According to r2SCAN+rVV10, In₂ScTe₄ (space group R3̄m) has an average volume per atom of 34 Å3/atom.

At the r2SCAN level, Y₄N₂S₃ (space group C2/m) shows an average volume per atom of 21 Å3/atom.

According to r2SCAN, OsTm₃ (space group Pnma) has an average volume per atom of 25 Å3/atom.

According to r2SCAN, ZrSi₂ (space group Fddd) has an average volume per atom of 17 Å3/atom. In the lab, ZrSi2 (Cmcm) shows a volume of 16.79 Å³/atom (diffraction).

According to r2SCAN+rVV10, AgCuIn2Se4 (space group I-4) has an average volume per atom of 26 Å3/atom.

According to r2SCAN, AlGaMo₄C₂ (space group P6̄m2) has an average volume per atom of 13 Å3/atom.

At the r2SCAN+rVV10 level, Hg₂K₅Te₅ (space group C2/m) shows an average volume per atom of 37 Å3/atom.

At the r2SCAN level, BeCdTe₂ (space group I4̄2d) shows an average volume per atom of 28 Å3/atom.